Within DFT (PBEsol), caesium silver antimony chloride double perovskite (Fm-3m, No. 225) ((001)-plane biaxial strain: +1.5%) (remark: without LO-TO splitting) is found to have a highest-frequency Γ mode without LO–TO splitting of 265 cm⁻¹. In experiments on unstrained Cs2AgSbCl6 (Fm-3m), the highest zone-centre phonon is 288 cm⁻¹ (powder, Raman). Ge2NBr (Pmn2_1, No. 31) was studied in DFT (LDA), where its calculated smallest valence-to-conduction band gap at the same k-point equals 0.897 eV.